First-principles data

Sr2AgO2Cl (R-3m, No. 166)
functional: GGA-PBEsol
direction-averaged n(0): 1.949
birefringence n_∥ − n_⊥ relative to the optic axis: -0.057

strontium fluoride (SrF2) (P-62m, No. 189)
functional: r²SCAN
theoretical smallest direct gap: 7.699 eV

Ta2W2Cu (C2/m, No. 12)
functional: PET-MAD-S 1.6 (machine-learned potential)
minimum optical phonon frequency ω_min at the Γ point (imaginary modes negative): 76.51 cm^-1

lead telluride (PbTe) (P63/mmc, No. 194), uniaxial [11-20] strain of -0.8%
functional: MS2
cell volume per atom: 34 Å³ per atom
expt.: unstrained PbTe (Fm-3m): volume = 33.61 Å³/atom (298 K, diffraction)